Ge₂Ga₂Se₅ (P3̄m1); LDA; near-Fermi-level density of states (DOS, window half-width ≈ 0.2 eV) 0.189 states/eV per atom; elastic tensor component C11 68.46 GPa; elastic tensor component C12 75.28 GPa; elastic tensor component C13 21.35 GPa; elastic tensor component C33 45.49 GPa; elastic tensor component C44 3.45 GPa
wurtzite cadmium telluride; HSE06; theoretical E_g 1.2 eV; vs observed: CdTe (wurtzite, P63mc): band gap 1.53 eV (nanostructure, micro-photoluminescence)
Ge₇Si (P3m1), -0.75% uniaxial strain along [11-20]; GFN1-xTB (tight binding); energy relative to the unstrained structure 0.379 meV/atom; uniaxial stress σ (positive in tension) -0.658 GPa
TaTiSr₂O₆ (P4/mmm), +4.5% shear strain between [110] and [001]; PBEsol; mean distance to the closest neighbouring atom 2.120 Å; minimum distance from Ta to its nearest neighbors 1.984 Å; maximum distance from Ta to its first-shell neighbors 1.986 Å